| Crystal | Space group | Case | Theory | Remark | Result | experiment |
|---|---|---|---|---|---|---|
| NaLiCu2TiSe4 | P-42m | - | PBEsol | doubtful: the cell and its end members may not have kept one structure | mixing energy relative to NaCu3TiSe4 and NaLi3TiSe4 in the P-43m structure -15.32 meV/atom | - |
| orthorhombic perovskite LaScO3 | - | - | PBE | - | cell volume per atom 14 Å³ per atom | volume = 13.31 Å³/atom (diffraction) |
| LiNiCdIn | F-43m | (110) facet, 4.5 Å film | PW91 | - | N(E) within ~0.2 eV of EF 0.638 states/eV per atom | - |
| ordered SnS1.25Te0.25Se0.5 | Cm | - | PBEsol | doubtful: it includes the strain energy of another functional's geometry | mixing energy relative to Sn4S5Se3 and Sn4S5Te3 in the R3m structure 3.785 meV/atom | - |
| AgCuS | Cmcm | (010) facet, 13.4 Å film | r2SCAN | - | surface energy γ 0.4 J/m2 | - |
| InGa2AsP2 | Cc | - | PBEsol | - | direction-averaged hole mass mh (harmonic mean) 0.145 m0; GH 41.65 GPa; Young's modulus E in the Hill approximation 105.0 GPa; ω_max(Γ) of the simulation cell 360.1 cm-1; mixing energy relative to Ga3AsP2 and In3AsP2 in the Cc structure 14.13 meV/atom; VRH Poisson's ratio 0.260 | - |
| MoSeTe | P63mc | 2D sheet, 2 layers | r2SCAN | doubtful | EA 5.0 eV | - |
| Al3GaPAs2Sb | Cm | - | rev-vdW-DF2 | doubtful: it includes the strain energy of another functional's geometry | mixing energy relative to Ga4PAs2Sb and Al4PAs2Sb in the Cm structure 2.148 meV/atom | - |
| Ge5STe4 | Cm | (010) surface, 6.1 Å film | PET-OMat-S (machine-learned potential) | - | surface energy γ 0.3 J/m2 | - |
| CaZrGa2Pb2 | Amm2 | - | PBE | - | cell length a 4.324 Å; b-axis length 4.375 Å; c-axis length 16.13 Å; mass density 7.456 g cm⁻³; mean nearest-neighbor separation 2.942 Å; separation of the closest pair of atoms 2.680 Å | - |
| Au4Al | R-3m | - | PBEsol | - | cell volume per atom 17 Å³ per atom | Au4Al (P213): volume = 16.59 Å³/atom (diffraction) |
| Ba2SrWO6 | R-3 | - | r2SCAN | - | cell length a 6.137 Å; c-axis length 14.65 Å | - |
| Si2GeC | P-4m2 | - | PW91 | - | N(E) within ~0.4 eV of EF 0.180 states/eV per atom | - |
| TiSi | - | (010)-oriented slab, about 10 Å thick, with Mo for the outermost Ti | SCAN | - | work function φ 4.2 eV | - |
| La2Ni2In | P4/mbm | - | MACE-MPA-0 (machine-learned potential) | - | cell volume per atom 23 Å³ per atom | - |
| AuSn2 | Fm-3m | (111) facet, 11.6 Å film | revPBE | doubtful: it includes the strain energy of another functional's geometry | surface energy γ 0.3 J/m2 | - |
| zinc-blende BSb | - | neutral Cu interstitial defect, 32-atom cell | r2SCAN | - | computed widest DOS gap near the Fermi level EF 0.868 eV; computed ε(lowest unoccupied) − ε(highest occupied) 0.000 eV | - |
| RuNbO4 | Cmmm | - | BLYP | - | N(E) within ~0.4 eV of EF 0.634 states/eV per atom; max. atomic spin moment ms 0.001 μ_B | - |
| Co2Pd | P-3m1 | (11-20) facet, 6.4 Å film | PBEsol | - | N(E) within ~0.2 eV of EF 1.023 states/eV per atom; spin polarisation near the Fermi level -61.87 %; max. atomic spin moment ms 1.896 μ_B | - |
| YAl2In2N5 | R3m | neutral N interstitial, 40-atom cell | LDA | - | maximum host-atom displacement Δr_max 0.654 Å | - |
| Ta2O5 | Pmmn | (010) surface, 13.0 Å film | r2SCAN | - | mean nearest-neighbor separation 1.922 Å; z_max − z_min of the slab's atomic positions 11.02 Å; separation of the closest pair of atoms 1.881 Å | - |
| orthorhombic Cu2GeSe3 | Imm2 | (100) surface, 8.1 Å film | PBE | - | work function φ 5.0 eV | - |
| hexagonal close-packed Ir | - | (10-10) facet, 11.9 Å film | PBE | - | computed E_gap 0.0 eV | bulk Ir (Fm-3m): band gap = 0 eV (a metal, no gap) |
| AlBN2 | - | sheet | PET-OMat-S (machine-learned potential) | doubtful: the cell and its end members may not have kept one structure | mixing enthalpy ΔH_mix with respect to BN and AlN in the same 2D structure 266.9 meV/atom | - |